Compound; Space group; System; Method; Remark; Result; experimental value
ScYLi2SeS3; Pm, monoclinic; -; rSCAN; -; computed E_g 1.94 eV; -
AgCaSCl; R-3m, rhombohedral; on the lattice of CaAgSeCl; HSE06+D3; -; computed E_g 2.88 eV; -
GaCuMg2Se4; I-42m, tetragonal; -; DFT-LDA; -; mean atomic volume 22.9 Å³ per atom; -
Al3Cu2; P-3m1, trigonal; +2% uniaxial strain along [11-20]; r2SCAN meta-GGA; -; mean atomic volume 14.7 Å³ per atom; -
ZnCa4; I4/mmm, tetragonal; -; AM05; -; mean atomic volume 32.5 Å³ per atom; -
cubic magnesium germanide; -; -; r2SCAN meta-GGA; -; "lattice parameter a 6.367 Å; mass per unit volume 3.120 g/cm^3; avg. NN distance r_NN 2.757 Å"; a = 6.38 Å (antifluorite, 298 K), density = 3.08 g/cm³ (antifluorite)
AuFeSr2P2; P-6m2, hexagonal; -; DFT (PBEsol); not the ground state; magnetic moment 0.40 μB/atom; -
As; C2/m; -; mTASK; -; D(E) averaged from about 0.4 eV below to about 0.4 eV above E_F 0.071 states/eV per atom; -
Hg2CdTe3; Imm2; on the lattice of Hg2ZnTe3; B1WC; -; computed lowest direct band-gap energy E_dir 0.520 eV; -
Cu2Ti3; I4/mmm, tetragonal; at 2 GPa; EAM (force field); -; minimum optical phonon frequency ω_min at the Γ point (imaginary modes negative) 145.6 cm^-1; -
Mg5CdS5Se; P3m1, trigonal; -; HSE06 hybrid DFT; -; computed E_g 3.28 eV; -
PbBiVO5; P-1; -1.5% uniaxial strain along [001]; r2SCAN meta-GGA; without LO-TO splitting; highest-frequency Γ mode without LO–TO splitting 861 cm^-1; -
CsCl-type cobalt monosilicide; Pm-3m, cubic; +0.5% uniaxial strain along [001]; r2SCAN meta-GGA; without LO-TO splitting; highest-frequency Γ mode without LO–TO splitting 291 cm^-1; unstrained CoSi (B20 cubic, P213): highest zone-centre phonon = 423.4 cm⁻¹ (single crystal, 40 K, inelastic neutron scattering)
ThSr2S4; Cmmm, orthorhombic; -; MGGAC; doubtful; hole eff. mass (directional harmonic avg.) 1.670 m_0; -
Cs4ZnSb2; R-3m; -; PBEsol+SOC; -; mean atomic volume 50.6 Å³ per atom; -
WMoSiGe3; Amm2; -; PET-OMat-S (machine-learned potential); -; "Voigt–Reuss–Hill shear modulus 131.2 GPa; Young's modulus (Voigt–Reuss–Hill average) 312.5 GPa; Poisson's ratio ν_H in the Hill approximation 0.191; longitudinal acoustic velocity (polycrystalline average) 5.941 km s⁻¹; shear sound speed (polycrystalline) 3.670 km s⁻¹; Debye temperature Θ_D from the average sound velocity 489.3 K"; -